{"formula": "In4Ga2Al2SbAs7", "sg": "Amm2", "xc": "PBEsol", "E_form [eV/atom]": -0.24}
{"formula": "(010)-oriented fergusonite yttrium niobate surface", "case": "16.4 Å thin film", "xc": "r2SCAN+D3(BJ)-ATM", "CBM depth below vacuum [eV]": 3.57}
{"formula": "(010)-oriented monoclinic AsGa2P surface", "sg": "Cm", "case": "5.9 Å thin film", "xc": "HSE06@PBE", "valence band maximum below the vacuum level [eV]": 5.87}
{"formula": "(001)-oriented B-tantalum pentoxide surface", "sg": "C2/c", "case": "8.0 Å thin film", "xc": "SevenNet-l3i5 (machine-learned potential)", "γ_surf [J m⁻²]": 1.35}
{"formula": "(11-20)-oriented rhombohedral AlGaSb2 surface", "sg": "R3m", "case": "4.3 Å thin film", "xc": "PBE+D3(BJ)", "valence band maximum below the vacuum level [eV]": 4.94}
{"formula": "HfO2", "sg": "P42/nmc", "case": "(100) surface, 5.3 Å film", "xc": "PBEsol", "valence band maximum below the vacuum level [eV]": 4.70}
{"formula": "trigonal C3Si4Sn", "sg": "P3m1", "xc": "GFN1-xTB (tight binding)", "electronic density of states near the Fermi level (within about 0.4 eV) [states/eV per atom]": 0.321}
{"formula": "Ag3Sn", "sg": "R-3m", "experimental value": "Ag3Sn (Pmmn): volume = 18.49 Å³/atom (diffraction)", "xc": "PET-MAD-S 1.6 (machine-learned potential)", "V/N [Å³ per atom]": 19.0}
{"formula": "(10-10)-oriented hexagonal N3TaW2 surface", "sg": "P-62c", "case": "13.0 Å thin film", "xc": "PBEsol", "vacuum work function [eV]": 4.43}
{"formula": "Si2N2O", "sg": "Cmc21", "case": "neutral H interstitial, 40-atom cell, from the pure elements", "xc": "PBEsol", "formation energy E_f [eV]": 2.43}
{"formula": "trigonal Cd3SSeTe", "sg": "P3m1", "case": "neutral native cadmium interstitial (Cd_i), -1.5% biaxial strain in the (0001) plane of the ordered structure, 24-atom supercell, referenced to the pure elements", "xc": "PBEsol", "formation energy E_f [eV]": 1.85}
{"formula": "Sc3InGa2N6", "sg": "Cm", "xc": "BLYP", "remark": "doubtful: it includes the strain energy of another functional's geometry", "E_form [eV/atom]": -0.98}
{"formula": "(100)-oriented orthorhombic GeSi3Sn2 surface", "sg": "Imm2", "case": "8.2 Å film with H-terminated surfaces", "xc": "LDA", "remark": "doubtful: it includes the strain energy of another functional's geometry", "surface formation energy with respect to the bulk and H2 molecules [J m⁻²]": 0.201}
{"formula": "β-silicon nitride", "case": "carbon at the nitrogen position (C_N) (site 1 of 2), substitution level 1/16", "xc": "PBE", "ΔE_sub [eV]": 3.42}
{"formula": "cubic Al4As3Sb", "sg": "P-43m", "case": "neutral aluminum on the arsenic site (Al_As), 32-atom supercell", "xc": "PBE", "remark": "doubtful: the moment doesn't fit the electron count, so bands are partly filled on this k-mesh", "theoretical highest occupied to lowest unoccupied eigenvalue gap [eV]": 0.000}
{"formula": "corundum-type titanium(III) oxide", "experimental value": "formation enthalpy = -1521 kJ/mol (298 K, Kubaschewski thermochemical tables)", "xc": "r2SCAN", "E_form [eV/atom]": -3.17}